First-principles data

HSE06 gives LaNdAcMnPO3Te in P4/nmm (remark: 4f moments left out) a maximum on-site magnetic moment of 4.11 μB.

r²SCAN+U+rVV10 gives FeTaO4 in P21/c a maximum on-site magnetic moment of 3.92 μB, a μ_0M_s of 0.00 T and a min(E_non-FM) − EFM of -72 meV per magnetic atom. Experiment gives FeTaO4 (P42/mnm) an ordered moment of 2.96 μB (for Fe, 77 K).

r2SCAN predicts that Li2Mn2GeO5 in Cm has a maximum on-site magnetic moment of 3.82 μB, a μ_0M_s of 0.00 T and a min(E_non-FM) − EFM of -262 meV per magnetic atom.

r²SCAN+U predicts that Ti3SiO6 in P212121 has a maximum on-site magnetic moment of 0.98 μB and a μ_0M_s of 0.00 T.

r2SCAN gives Sc3CrC2N2 in P63/mmc a maximum on-site magnetic moment of 1.27 μB, a μ_0M_s of 0.00 T, a magnitude of the spin polarisation of the Fermi-level density of states of 0.00 % and a min(E_non-FM) − EFM of -84 meV per magnetic atom.

r²SCAN+U gives Cu20Fe2O13 in C2 a maximum on-site magnetic moment of 3.64 μB, a μ_0M_s of 0.00 T and a min(E_non-FM) − EFM of -222 meV per magnetic atom.

r2SCAN gives antiperovskite Fe3RhN in Pm-3m a maximum on-site magnetic moment of 2.74 μB, a μ_0M_s of 1.98 T, a magnitude of the spin polarisation of the Fermi-level density of states of 78 % and a min(E_non-FM) − EFM of 116 meV per magnetic atom. Experiment gives Fe3RhN (Pm-3m) a net moment of 1.66 μB/atom (from the saturation magnetisation).

r²SCAN+rVV10 gives Co2Al2S5 in P2/c a maximum on-site magnetic moment of 1.63 μB, a μ_0M_s of 0.00 T and a magnitude of the spin polarisation of the Fermi-level density of states of 0.00 %.

r2SCAN predicts that Hf2TiTaGa2 in P-4m2 (remark: the magnetic order is undecided) has a maximum on-site magnetic moment of 0.37 μB, a μ_0M_s of 0.00 T, a magnitude of the spin polarisation of the Fermi-level density of states of 0.00 % and a min(E_non-FM) − EFM of -2 meV per magnetic atom.

HSE06 predicts that BaLaCu2O4 in Cmmm has a maximum on-site magnetic moment of 0.67 μB, a μ_0M_s of 0.00 T and a min(E_non-FM) − EFM of -178 meV per magnetic atom.

r2SCAN predicts that YCoIn2 in P2/m (remark: the magnetic order is undecided) has a maximum on-site magnetic moment of 1.95 μB, a μ_0M_s of 0.23 T, a magnitude of the spin polarisation of the Fermi-level density of states of 6 % and a min(E_non-FM) − EFM of 0.0 meV per magnetic atom.

r²SCAN+rVV10 predicts that RhVS3 in P3m1 has a maximum on-site magnetic moment of 1.09 μB, a μ_0M_s of 0.00 T, a magnitude of the spin polarisation of the Fermi-level density of states of 0.00 % and a min(E_non-FM) − EFM of -72 meV per magnetic atom.

r²SCAN+U gives NaMnFe3W2O12 in R3 a maximum on-site magnetic moment of 4.24 μB, a μ_0M_s of 0.00 T and a min(E_non-FM) − EFM of -185 meV per magnetic atom.

r2SCAN predicts that Y2Ti3B2 in Pmmn has a maximum on-site magnetic moment of 1.00 μB, a μ_0M_s of 0.00 T, a magnitude of the spin polarisation of the Fermi-level density of states of 0.00 % and a min(E_non-FM) − EFM of -11 meV per magnetic atom.

r2SCAN predicts that ScFeGeTe in P3m1 has a maximum on-site magnetic moment of 2.89 μB, a μ_0M_s of 0.00 T, a magnitude of the spin polarisation of the Fermi-level density of states of 0.00 % and a min(E_non-FM) − EFM of -157 meV per magnetic atom.

r2SCAN predicts that BaYGe2 in Cmcm (remark: the magnetic order is undecided) has a maximum on-site magnetic moment of 0.11 μB, a μ_0M_s of 0.03 T and a magnitude of the spin polarisation of the Fermi-level density of states of 7 %.